- tetragonal In3Te2 (P4/nmm): r2SCAN+rVV10 volume 29.2 Å³ per atom
- TbFe6Sn6 (Cmcm): DFT-r2SCAN volume 17.5 Å³ per atom; vs experiment: volume 17.22 Å³/atom (diffraction)
- gallium mononitride (GaN): DFT-r2SCAN volume 11.4 Å³ per atom; vs experiment: volume 11.52 Å³/atom (diffraction)
- cubic perovskite calcium hafnium oxide: r2SCAN+rVV10 volume 13.5 Å³ per atom
- monoclinic Ga3CuHf2 (Cm): r2SCAN+rVV10 volume 16.2 Å³ per atom
- tetragonal YCsSe4 (P4/nbm): DFT-r2SCAN volume 29.8 Å³ per atom
- TaAl15C8 (P3m1): r2SCANh volume 13.2 Å³ per atom
- C49 TiSi2 (Cmcm): r2SCAN+rVV10 volume 14.1 Å³ per atom; vs experiment: TiSi2 (Fddd): volume 14.14 Å³/atom (diffraction)
- LaAgOS (P4/nmm): r2SCAN+rVV10 volume 18.5 Å³ per atom; vs experiment: volume 18.53 Å³/atom (diffraction)
- orthorhombic AgCu2Y2 (Cmmm): DFT-r2SCAN volume 20.4 Å³ per atom
- monoclinic scandium oxyiodide (ScOI) (C2/m): r2SCAN+rVV10 volume 22.3 Å³ per atom
- ZrIn (P4/mmm): r2SCAN+rVV10 volume 21.7 Å³ per atom
- rhombohedral Pd3Te8 (R-3): r2SCAN+rVV10 volume 25.2 Å³ per atom
- orthorhombic WYB4 (Pbam): DFT-r2SCAN volume 10.6 Å³ per atom
- tetragonal ordered Ba0.875Sr0.125O2 (I-42m): PBE0 volume 16.3 Å³ per atom
- orthorhombic CdSrK2Sb2 (Pmc21): DFT-r2SCAN volume 33.9 Å³ per atom
- Ag2AlBS4 (I-4): B3LYP volume 19.6 Å³ per atom
- hexagonal Sn3Y5 (P63/mcm): DFT-r2SCAN volume 28.6 Å³ per atom; vs experiment: volume 28.03 Å³/atom (diffraction)
- orthorhombic GaZnCuSe3 (C222): DFT-r2SCAN volume 22.1 Å³ per atom
- CdGa10O16 (R3m): DFT-r2SCAN volume 10.7 Å³ per atom
- cubic MgSc3C (Pm-3m): DFT (LDA) volume 18.5 Å³ per atom
- HfTaSe4 (Pm): DFT-r2SCAN volume 24.9 Å³ per atom
- Ca7Sn16TcO32 (Cm): DFT-r2SCAN volume 15.2 Å³ per atom
- tetragonal Zr5CaBa4O15 (P4/mmm): DFT-r2SCAN volume 14.7 Å³ per atom
- tetragonal Cu3Rh (I4/mmm): DFT-r2SCAN volume 12.2 Å³ per atom
- YIn17Al6O36 (P1): DFT-r2SCAN volume 11.9 Å³ per atom
- tetragonal Zn3Dy5 (I4/mcm): DFT-r2SCAN volume 25.2 Å³ per atom
- monoclinic BaZn2As2O8 (P21/c): r2SCAN+rVV10 volume 13.0 Å³ per atom
- Tb2Co2Ni15 (R-3m): DFT-r2SCAN volume 12.3 Å³ per atom
- hexagonal InAuPr (P-62m): DFT-r2SCAN volume 24.7 Å³ per atom; vs experiment: volume 23.93 Å³/atom (diffraction)
- tetragonal MoSc2O6 (P42/mnm): DFT-HSE06 volume 11.6 Å³ per atom
- monoclinic Sc23YBa24O60 (Pm): DFT-r2SCAN volume 15.7 Å³ per atom